DFT results

Q: What does DFT (r2SCAN) give for CrAu₄ [I4/m] (↑↑ spin arrangement)?
A: The magnetization M is 0.81 μB per atom.

Task: estimate the DFT (LDA) result for Cu₃Co₄Ni₅ [Pmm2].
Answer: magnetization M 0.77 μB per atom

Q: What does HISS give for CaRuPb₂O₆ [R3] (71% unlike-species pairs, R3 ordering)?
A: The magnetization M is 0.20 μB per atom.

Q: What does DFT-PBEsol give for CaMo₂O₄ [I4₁/amd]?
A: The magnetization M is 0.00 μB per atom.

Q: What does r2SCAN+rVV10 give for TiNi₇ [P6̄m2]?
A: The magnetization M is 0.29 μB per atom.

Task: estimate the optB86b-vdW result for TlCoF₃ [P4/mmm].
Answer: magnetization M 0.00 μB per atom

Task: estimate the DFT (r2SCAN) result for VFeAu4 [Cmmm].
Answer: magnetization M 0.39 μB per atom

Task: estimate the hybrid DFT (HSE06) result for Pd₅Ni₂Sb [I4/mmm].
Answer: magnetization M 0.39 μB per atom

Task: estimate the DFT (r2SCAN) result for CaLa2MnO6 [R-3].
Answer: magnetization M 0.30 μB per atom

Q: What does DFT-PBEsol give for Rb2NiF5 [P4/mmm] (spins alternating (110) planes)?
A: The magnetization M is 0.00 μB per atom.

Q: What does DFT-PBEsol give for SrMnIn₃ [Pm3̄m]?
A: The magnetization M is 0.00 μB per atom.

Task: estimate the rVV10 result for C₆H₁₄Cl₄CoSb₂ [P2₁/c].
Answer: magnetization M 0.11 μB per atom

Q: What does DFT (LDA) give for CoPd₅ [R32]?
A: The magnetization M is 0.63 μB per atom.

Q: What does DFT-PBEsol give for Co₃Pd₅ [P4/mmm]?
A: The magnetization M is 0.93 μB per atom.

Task: estimate the DFT (LDA) result for L10 NiFe [P4/mmm].
Answer: magnetization M 1.45 μB per atom
When Fe0.5Ni0.5 (alloy, Fm-3m) is measured, the saturation moment per atom is 1.65 μB (magnetisation).

Q: What does hybrid DFT (HSE06) give for Heusler FeCo₂In [Fm3̄m]?
A: The magnetization M is 1.69 μB per atom.

Task: estimate the v2-sregTM result for TiCr₂NbO₈ [C222] (at a pressure of 4.5 GPa).
Answer: magnetization M 0.42 μB per atom

Q: What does DFT-PBEsol give for Fe7Ni3 [C2/m]?
A: The magnetization M is 1.76 μB per atom.
In experiments on Fe0.7Ni0.3 (alloy), the saturation moment per atom is 2.272 μB (2 K, mean moment, mainly bcc with minor fcc before annealing).

Q: What does DFT (r2SCAN) give for Mn₄NiAl₅ [P4/mmm]?
A: The magnetization M is 1.00 μB per atom.
In the lab, Ni0.2Mn0.8Al (alloy, Pm-3m) shows a saturation moment per atom of 0.62 μB (4 K, vibrating sample magnetometry).

Q: What does r2SCAN+D3(BJ) give for NdOI [P4/nmm] (remark: doubtful: the cell isn't fully relaxed)?
A: The magnetization M is 1.00 μB per atom.

Task: estimate the TM result for ScNiO₃ [R3̄c].
Answer: magnetization M 0.20 μB per atom

Q: What does DFT (LDA) give for MnFeCoNi [I4̄m2]?
A: The magnetization M is 0.83 μB per atom.
In the lab, MnFeCoNi (fcc, Fm-3m) shows a saturation moment per atom of 0.19 μB (as-cast, not at 0 K).

Q: What does hybrid DFT (HSE06) give for Hf₃VN [Pm3̄m] (keeping the Hf₃TaN lattice)?
A: The magnetization M is 0.39 μB per atom.

Q: What does hybrid DFT (HSE06) give for CrSn2 [P6222]?
A: The magnetization M is 1.17 μB per atom.